DFT results

According to r²SCAN, LuOs3B2 [P6/mmm] has a cell length a of 5.490 Å, a unit-cell edge length c of 3.012 Å, a density ρ of 16.21 g cm⁻³, an average nearest-neighbour interatomic distance of 2.324 Å, a shortest bond length from B to its first coordination sphere of 2.186 Å and a longest B bond length in the first coordination shell of 2.186 Å. As measured, it has a = 5.455, c = 3.064 Å (diffraction).